DFT results

Task: estimate the PBEsol result for Li4SrSb2 (R-3m).
Answer: heat of formation -0.80 eV/atom

Task: estimate the PBEsol result for Mg2GaBiO6 (R3) ((10-10) in-plane biaxial strain of -4.5%).
Answer: calculated min. direct gap 1.554 eV

Task: estimate the WC result for Bi2O2Se (I4/mmm) (-3% biaxial strain in the (110) plane).
Answer: average volume per atom 17.5 Å3/atom
Measurements on unstrained Bi2O2Se (I4/mmm) find a volume of 18.49 Å³/atom (diffraction).

Task: estimate the PBEsol result for ordered Mg0.4Cd0.4Zn0.2S (I-4m2) (remark: without LO-TO splitting).
Answer: highest-frequency Γ mode without LO–TO splitting 394 1/cm

Task: estimate the PBEsol+D3(BJ) result for hexagonal CdTe (remark: without LO-TO splitting).
Answer: highest-frequency Γ mode without LO–TO splitting 159 1/cm
When CdTe (F-43m) is measured, the highest zone-centre phonon is 141 cm⁻¹ (Raman scattering).

Task: estimate the PET-OMAD-S (machine-learned potential) result for RbBiSTe (R3m).
Answer: heat of formation -0.69 eV/atom

Task: estimate the PBEsol result for ordered Sn0.125Ge0.75Si0.125 (R3m).
Answer: density of states within about 0.2 eV of the Fermi energy 0.034 states/eV per atom

Q: What does PBEsol give for CaPdAu4 (F-43m)?
A: The average volume per atom is 18.8 Å3/atom.

Task: estimate the PBEsol result for Sr2Zn3 (P-3m1).
Answer: lowest optical phonon frequency at Γ (imaginary shown as negative) 49.48 1/cm, 300 K lattice-scattering resistivity in the basal plane 23.50 μΩ-cm, phonon-limited resistivity along the c axis at 300 K 46.48 μΩ-cm, dimensionless electron–phonon coupling λ_el-ph 0.448 and conduction-electron mean free path at 300 K 6.196 nm

Q: What does PBEsol give for chalcopyrite CuInS2 (I-42d) (+3% biaxial strain in the (001) plane)?
A: The lowest optical phonon frequency at Γ (imaginary shown as negative) is 72.13 1/cm.

Task: estimate the MACE-MPA-0 (machine-learned potential) result for BePbGe2P4 (I-4) (lattice parameters set to BeCdGe2P4 values) (remark: without LO-TO splitting).
Answer: highest-frequency Γ mode without LO–TO splitting 562 1/cm

Q: What does r²SCANh give for BaBe2P2 (I4/mmm)?
A: The calculated min. direct gap is 1.056 eV.

Q: What does r2SCAN give for W2CrFe (Fm-3m) (remark: doubtful)?
A: The average v_F is 2.993 10⁵ m/s.

Task: estimate the LDA result for HgCN2 (R-3m).
Answer: average electron effective mass 0.53 m0

Task: estimate the PET-OMAD-S (machine-learned potential) result for GeTe3 (P4/mmm).
Answer: G_H 15.78 GPa, modulus of elasticity (Hill average) 42.99 GPa, c11 75.87 GPa, c12 63.91 GPa, c13 18.00 GPa and c33 116.7 GPa

Task: estimate the DD-RSH-CAM result for SrZrO3 (R-3).
Answer: calculated band gap E_g 7.82 eV

Task: estimate the HISS result for A15 Nb3Au (remark: without LO-TO splitting).
Answer: highest-frequency Γ mode without LO–TO splitting 276 1/cm

Q: What does PET-OMat-S (machine-learned potential) give for CuScGeS4 (I-4)?
A: The B_0 is 38 GPa.

Task: estimate the N12 result for SrPdBr6 (R-3) (remark: doubtful).
Answer: static k value 10.6

Task: estimate the OFR2 result for Sn2TiS3Se3 (P3m1) (at 0.5 GPa).
Answer: calculated band gap E_g 0.39 eV

Task: estimate the PBE0-1/3 result for Fr2TlGaCl6 (Fm-3m).
Answer: average volume per atom 32.5 Å3/atom

Task: estimate the optB88-vdW result for NiCu3Ag2 (P-3m1) (-1% strain applied along the [0001] axis).
Answer: average volume per atom 13.8 Å3/atom

Task: estimate the PBEsol result for chalcopyrite CdSiAs2 (I-42d) (remark: without LO-TO splitting).
Answer: highest-frequency Γ mode without LO–TO splitting 380 1/cm

Task: estimate the r2SCAN result for ordered PbSe0.5Te0.5 (P4/nmm) ((001) in-plane biaxial strain of +1.6%).
Answer: average volume per atom 33.2 Å3/atom